| compound | symmetry | case | theory | remark | result | experiment |
|---|---|---|---|---|---|---|
| Li₃CeBi₂ | P3̄m1, trigonal | -0.75% biaxial strain in the (10-10) plane | GGA-PBEsol | - | c lattice constant 7.314 angstrom; D_calc 7.039 g/cm^3; avg. NN distance rNN 2.872 angstrom; shortest Ce–neighbor distance in the first coordination shell 3.248 angstrom; distance from Ce to its farthest first-shell neighbor 3.730 angstrom; strain component in the direction normal to (101̄0) 0.392 % | unstrained Li3CeBi2 (P-3m1): a = 4.679, c = 7.478 Å (200 K, diffraction) |
| MgYScIn | F4̄3m, cubic | - | GGA-PBEsol | - | lowest zone-centre optic mode frequency (negative when imaginary) 140.2 cm⁻¹; electron-phonon coupling parameter 0.184; electron mean free path λ (300 K) 6.644 nm | - |
| KNaC₂N₂ | C2/c, monoclinic | - | DFT-LDA | doubtful: it relaxed to a cell whose proportions differ from the given one's by over 8% | harmonic average of the effective mass of holes over crystal directions 3.193 mₑ | - |
| YAuZn₂Ge | I4mm, tetragonal | - | GGA-PBEsol | - | C33 169.6 GPa; C44 44.17 GPa; orientationally averaged unscreened plasma frequency 4.452 eV; intraband plasma frequency ωp (E ∥ ab) 4.896 eV; ωp ∥ c 3.397 eV; ρ × λ (directional average) 17.27 10⁻¹⁶ Ω m² | - |
| BaSrCo2Ga2Sn4 | Amm2 | on the lattice of BaSrPt2Ga2Sn4 | r2SCAN meta-GGA | - | lowest zone-centre optic mode frequency (negative when imaginary) 34.48 cm⁻¹ | - |
| SiGe₇ | P4̄m2, tetragonal | -2% uniaxial strain along [110] | r2SCAN meta-GGA | - | lowest zone-centre optic mode frequency (negative when imaginary) 74.23 cm⁻¹ | - |
| LaScO₂Te | I4mm, tetragonal | - | SCAN+rVV10 | - | volume 19 Å³ per atom | - |
| CaNi₃Al₂ | P6/mmm, hexagonal | - | vdW-DF3-opt1 | - | bulk modulus B 116 GPa | - |
| Pt₂Si | Immm, orthorhombic | on the lattice of Cu2Si | r2SCAN meta-GGA | - | avg. NN distance rNN 2.456 angstrom; average Pt-site bond length (12 nearest neighbors) 2.572 angstrom | - |
| Ge₂N₂O | Cmc2₁, orthorhombic | -1% uniaxial strain along [010] | DFT-LDA | - | energy relative to the unstrained structure 0.673 meV atom⁻¹; uniaxial stress (+ tensile, − compressive) -1.369 GPa | - |
| Ti₂AlC | R3m, rhombohedral | - | HSE06 hybrid DFT | - | density of states N(E) averaged over approximately EF ± 0.4 eV 0.280 states/eV per atom; ω_max(Γ) of the simulation cell 703.1 cm⁻¹ | - |
| K₄PdPtS₄ | Cm, monoclinic | - | GGA-PBEsol | - | volume 24 Å³ per atom | - |
| CsNa2TlCl4 | P2/m | - | HSE06 hybrid DFT | - | lowest zone-centre optic mode frequency (negative when imaginary) 26.73 cm⁻¹ | - |
| KAgAu₂Se₂ | C2/m, monoclinic | - | r2SCAN meta-GGA | - | lowest zone-centre optic mode frequency (negative when imaginary) 40.10 cm⁻¹; mean clamped-ion dielectric constant 5.810; long-wavelength index of refraction (isotropic average) 2.410 | - |
| Sr2MgAl | P4mm | - | GGA-PBEsol | - | D_calc 2.799 g/cm^3; avg. NN distance rNN 3.256 angstrom; lattice constant a 3.812 angstrom; c lattice constant 9.246 angstrom; average Mg-site bond length (13 nearest neighbors) 3.461 angstrom | - |
| LiCrO₂ | P2/c, monoclinic | - | PET-OMat-S (machine-learned potential) | doubtful | ω_max(Γ) of the simulation cell 615.6 cm⁻¹ | - |
| NiRh₃Al₆ | Amm2, orthorhombic | - | MACE-MPA-0 (machine-learned potential) | doubtful: the cell and its end members may not have kept one structure | ΔE_mix vs. I4/mmm Ni₂Al₃ and I4/mmm Rh₂Al₃ 9.809 meV atom⁻¹ | - |
| CdBe₃S₄ | R3m, rhombohedral | at 0.5 GPa | GGA-PBEsol | - | lowest zone-centre optic mode frequency (negative when imaginary) 55.34 cm⁻¹ | - |
| LiInTe₂ | P3̄m1, trigonal | at 4 GPa | PBE0+SOC | without LO-TO splitting | top zone-centre optical mode 286 cm⁻¹ | - |
| TiAuZnSi | Pmmm | - | r2SCAN meta-GGA | - | volume 15 Å³ per atom | - |
| Mg₄Zn₃O₇ | I4/mmm, tetragonal | - | SCAN+rVV10 | - | conduction-band effective mass 0.38 mₑ | - |
| Pb₃MgS₄ | R3̄m, rhombohedral | - | HSEsol+SOC | - | calculated Eg^dir 0.628 eV | - |
| Rb₂YScS₄ | P3̄m1, trigonal | - | optB88-vdW | - | E_f -2.2 eV atom⁻¹ | - |
| SrAg₅ | P6/mmm, hexagonal | - | r2SCAN meta-GGA | - | lattice constant a 5.689 angstrom; c lattice constant 4.627 angstrom; D_calc 8.028 g/cm^3; avg. NN distance rNN 2.912 angstrom; shortest Ag–neighbor distance in the first coordination shell 2.837 angstrom; distance from Ag to its farthest first-shell neighbor 2.844 angstrom | a = 5.67, c = 4.62 Å (hexagonal, x-ray diffraction), density = 8.16 g/cm³ (hexagonal) |